With HSEsol, we obtain for hexagonal VB2 a formation energy from the elements of -0.84 eV atom⁻¹. Experiment gives it a formation enthalpy of -203.76 kJ/mol, or -0.70394 eV/atom (298 K).
Calculations on inverse spinel MgFe2O4 (Imma) with optB88-vdW yield a formation energy from the elements of -1.96 eV atom⁻¹. Experimentally, MgFe2O4 (Fd-3m) has a formation enthalpy of -1427.7 kJ/mol (298 K).
With r²SCAN+rVV10, we obtain for Heusler Rh2CuSn (Fm-3m) a formation energy from the elements of -0.39 eV atom⁻¹.
With optB86b-vdW, we obtain for A15 V3Sn (Pm-3n) a formation energy from the elements of -0.08 eV atom⁻¹. Experimentally, it has a formation enthalpy of -66.9 kJ/mol (cubic, 298 K).
Calculations on hexagonal LaBr3 (P63/m) with PET-OMATPES (a learned potential that was trained on r²SCAN), at its own relaxed structure and not DFT's yield a formation energy from the elements of -2.31 eV atom⁻¹. Experimentally, LaBr3 (P63/m) has a formation enthalpy of -208 kcal/mol (298 K).
With r²SCAN0, we obtain for MnB4 (P21/c) a formation energy from the elements of 0.10 eV atom⁻¹.
Calculations on rock salt LaSb with DFT (r2SCAN) yield a formation energy from the elements of -1.53 eV atom⁻¹. When it is measured, the formation enthalpy is -1.353 eV/atom (300 K, direct-reaction isoperibol calorimetry).
With optB88-vdW, we obtain for BiVO2(SeO3)2 (P21/c) a formation energy from the elements of -1.49 eV atom⁻¹.
Calculations on B2 CsBr with HSEsol yield a formation energy from the elements of -1.93 eV atom⁻¹. When CsBr (Pm-3m) is measured, the formation enthalpy is -94.3 kcal/mol (CsCl type, 298 K).
With optB86b-vdW, we obtain for MnP-type CrAs a formation energy from the elements of -0.20 eV atom⁻¹.
Calculations on Magnéli phase V5O9 (P-1) with vdW-DF3-opt2 yield a formation energy from the elements of -2.56 eV atom⁻¹. Measurements on it find a formation enthalpy of -3380.4 kJ/mol (298 K).
With r²SCAN0, we obtain for LuCd4O(BO3)3 (Cm) a formation energy from the elements of -2.28 eV atom⁻¹.
With r²SCAN+D3, we obtain for HgCr2S4 (Fd-3m) (remark: D3 may have made this false) a formation energy from the elements of -0.89 eV atom⁻¹.
Calculations on WOF4 (P-1) with DFT-LDA yield a formation energy from the elements of -2.77 eV atom⁻¹. When WOF4 (C2/m) is measured, the formation enthalpy is -1407 kJ/mol (298 K).
Calculations on Li2MoO3(TeO3) (P21/c) with hybrid DFT (HSE06) yield a formation energy from the elements of -1.80 eV atom⁻¹.
With LAK, we obtain for ω-WB2 a formation energy from the elements of -0.28 eV atom⁻¹.